Computed values

## NbSi3CGe3 (R3m)
PET-OMat-S (machine-learned potential) results
bulk modulus B$_0$: 90 GPa

## zinc-blende InP
GFN1-xTB (tight binding) results
remark: without LO-TO splitting
highest phonon wavenumber at q = 0 (without LO–TO splitting): 332 cm⁻¹
experiment: highest zone-centre phonon 302 cm⁻¹ (zinc blende, confocal micro-Raman)

## In$_5$AlAs$_3$P$_3$ (P3m1)
DFT-r2SCAN results
m$_h$* (harmonic average over directions): 0.135 m_e

## CsTlCu$_2$Cl$_4$ (I222)
HSEsol+SOC results
m$_h$* (harmonic average over directions): 1.466 m_e